formula, space group, functional, remark, mean atomic volume [A^3/atom], experiment
LaAlGe, I41md, SevenNet-0 (machine-learned potential), -, 23.7, volume 23.23 Å³/atom (diffraction)
Zr4CN3, C2/m, DFT-PBEsol, -, 12.0, -
HfSSe, C2/m, MACE-MPA-0+D3(BJ) (machine-learned potential), -, 22.7, -
CSiO4, C2221, DFT-r2SCAN, -, 10.1, -
SiGe, Iba2, SevenNet-l3i5 (machine-learned potential), -, 20.0, -
cubic antiperovskite Ba3NAs, -, DFT-r2SCAN, -, 31.7, -
KVSe2, C2/c, DFT-PBEsol, -, 27.1, -
α-NaN3, -, DFT (LDA), -, 12.7, -
CsRb3O4, C2, DFT-PBEsol, -, 22.7, -
rocksalt HfN, -, DFT-PBEsol, -, 11.4, volume 11.53 Å³/atom (diffraction)
NiCuZn2, Pmmm, DFT-PBEsol, -, 11.9, -
LiNbS3, R3c, DFT-PBE, -, 19.6, -
NaCl-type BaS, -, PET-MAD-S 1.6 (machine-learned potential), -, 33.1, volume 32.58 Å³/atom (diffraction)
brucite (H2MgO2), -, r2SCAN+rVV10, -, 7.8, volume 8.20 Å³/atom (diffraction)
Pb, Fm-3m, EAM (force field), -, 29.6, volume 30.32 Å³/atom (diffraction)
SnGe, F-43m, DFT-PBEsol, -, 28.6, -
GeO2, P63/mmc, DFT-PBEsol, -, 20.8, GeO2 (P42/mnm): volume 9.22 Å³/atom (diffraction)
mohite (Cu2SnS3), -, PET-OMAD-S (machine-learned potential), -, 19.5, "volume 20.06 Å³/atom (293 K, diffraction)"
Cd2Hg2TeSSe2, Pm, DFT-PBEsol, -, 29.1, -
Sn3GeSi2N8, Pm, MACE-MPA-0 (machine-learned potential), -, 13.8, -
CoNiGeSi, P21, MACE-MPA-0 (machine-learned potential), -, 11.7, -
Au2WS4, P-42m, MACE-MPA-0+D3(BJ) (machine-learned potential), -, 22.4, -
Rb5Ca2As3, I4/mmm, AM05, -, 36.2, -
PbSnSeTe, R3m, MACE-MPA-0 (machine-learned potential), -, 31.7, -
MgCuSn, F-43m, PET-MAD-S 1.6 (machine-learned potential), -, 19.7, volume 20.09 Å³/atom (diffraction)
Nb6AlIn, Pm-3, DFT-r2SCAN, -, 18.0, -
B2 NiMn, -, DFT-PBEsol, -, 11.8, volume 13.23 Å³/atom (diffraction)
CdCl2-type NiCl2, R-3m, rev-vdW-DF2, -, 19.4, volume 20.31 Å³/atom (diffraction)
NiSn4, Ccce, DFT-r2SCAN, doubtful: this method may have relaxed the cell to another structure than the given one, 23.3, -
Y2InN3, P4/mmm, DFT-PBEsol, -, 13.8, -
Fe2GaAs, P21, PET-OMat-S (machine-learned potential), -, 12.8, -
La4Zr3O12, R-3, DFT-r2SCAN, -, 13.8, -